Calculated properties

At the HSE06 hybrid DFT level, rhombohedral V<sub>3</sub>HfO<sub>6</sub> [R-3] (-2.4% biaxial strain in the (0001) plane) shows a computed bandgap of 2.46 eV.
At the r2SCAN+D3(BJ) level, C12H8AgN5O3 [C2] (at 1 GPa) shows a lowest Γ-point phonon frequency excluding acoustic modes (imaginary reported as negative) of 22.57 cm⁻¹.
At the rMS-RPBEl level, MgBeZn2O4 [I-42m] shows an enthalpy of formation of -1.87 eV/atom.
According to MACE-MPA-0 (machine-learned potential), YLuFe2In4 [Amm2] has a lowest Γ-point phonon frequency excluding acoustic modes (imaginary reported as negative) of 57.20 cm⁻¹.
At the r2SCAN meta-GGA level, tetragonal Au<sub>6</sub>PtCd [I4/mmm] shows a stiffness matrix element C33 of 166.6 GPa, a stiffness matrix element C44 of 23.41 GPa, a ν (Hill average) of 0.435, a longitudinal wave speed c<sub>L</sub> in a polycrystal of 3.201 km/s, a speed of sound (shear waves, polycrystal) of 1.089 km/s and a θ<sub>D</sub> from the mean sound velocity of 142.0 K.
At the LDA+SOC level, tetragonal GaAlAu<sub>10</sub>Ca<sub>2</sub> [P-4m2] shows a density of states within about 0.4 eV of the Fermi energy of 0.363 states/eV per atom.
According to r2SCAN+D3(BJ), Sn3TeSe5 [R3] has a computed bandgap of 0.59 eV.
According to HSEsol, TaTi2S2Se4 [Cm] (-0.5% biaxial strain in the (001) plane) has a density of states within about 0.2 eV of the Fermi energy of 0.332 states/eV per atom.
At the DFT (PBEsol) level, monoclinic GaIn<sub>5</sub>N<sub>5</sub>As [Cm] (+2% biaxial strain in the (001) plane) shows a density of states within about 0.4 eV of the Fermi energy of 0.073 states/eV per atom, a strain energy of 7.166 meV/atom and a ⟨σ<sub>∥</sub>⟩ (tension positive) of 3.437 GPa.
At the PBEsol+U level, tetragonal CrLaCl<sub>2</sub>F<sub>4</sub> [I4/mmm] (spins alternating (110) planes) shows a net magnetic moment μ of 0.00 μB per atom.
According to HSE06 hybrid DFT, monoclinic Sn<sub>2</sub>Ir<sub>2</sub>SeS [Pc] has an a-axis length of 6.309 Å, a cell length b of 6.267 Å, a lattice constant c of 6.335 Å, a density ρ of 10.50 g/cc, a mean NN distance of 2.459 Å and a conventional unit-cell parameter β of 112.3 deg.
According to PET-OMAD-S (machine-learned potential), trigonal Zn<sub>5</sub>Hg<sub>3</sub>S<sub>6</sub>Te<sub>2</sub> [P3m1] has an enthalpy of formation of -0.45 eV/atom.
At the r2SCAN meta-GGA level, hexagonal In<sub>6</sub>CuSb<sub>2</sub> [P-6] shows a density of states within about 0.4 eV of the Fermi energy of 0.429 states/eV per atom and an E<sub>rel</sub> (reference: P-62m ordering, 50% unlike pairs) of 21.75 meV/atom.
According to mBJ, Rb2Cu2STe [Amm2] (+3% uniaxial strain along [010]) has a computed E<sub>g</sub>^dir of 2.178 eV.
At the HSE06+BSE level, C10H6Tl2F4N4 [C2/m] shows a binding energy of the lowest Q = 0 exciton of 1.208 eV.
According to PET-OMat-S (machine-learned potential), monoclinic Al<sub>2</sub>NiCo [P2<sub>1</sub>/m] has an average volume per atom of 12.4 Å^3/atom.
According to PET-OMAD-S (machine-learned potential), Bi3Sb2Se [Immm] (remark: without LO-TO splitting) has a highest-frequency Γ mode without LO–TO splitting of 120 cm⁻¹.
At the MACE-MPA-0 (machine-learned potential) level, orthorhombic PtRhFeV [Pmmm] shows an enthalpy of formation of -0.39 eV/atom.
At the rVV10 level, monoclinic MoZrTi<sub>2</sub>Se<sub>8</sub> [P2/m] shows an a-axis length of 6.249 Å, a cell length b of 3.595 Å, a lattice constant c of 12.30 Å, a density ρ of 5.494 g/cc, a mean NN distance of 2.606 Å and a conventional unit-cell parameter β of 90.17 deg.
At the optB88-vdW level, tetragonal CaC<sub>2</sub> [I4/mmm] (+3% biaxial strain in the (001) plane) shows a computed E<sub>g</sub>^dir of 2.725 eV.
At the PBEsol+D3(BJ) level, trigonal SbSe<sub>2</sub> [P-3m1] (remark: doubtful: it includes the strain energy of another functional's geometry) shows an energy relative to the C2/m phase of 39.83 meV/atom.
According to rVV10, PdSe2 [P21/c] (-3% biaxial strain in the (010) plane, other dimensions held) has a computed bandgap of 0.00 eV. As measured, unstrained PdSe2 (layered pentagonal, Pbca) has a band gap of 0.5 eV (optical transmission and reflection).
According to r2SCAN meta-GGA, orthorhombic AgGe<sub>2</sub>P<sub>3</sub> [Imm2] has a θ<sub>D</sub> from the mean sound velocity of 352.5 K.
According to HSE06 hybrid DFT, orthorhombic In<sub>2</sub>Ir [Fddd] (-1.5% biaxial strain in the (001) plane) has a density of states within about 0.4 eV of the Fermi energy of 0.377 states/eV per atom, a strain energy of 7.191 meV/atom and a ⟨σ<sub>∥</sub>⟩ (tension positive) of -3.906 GPa.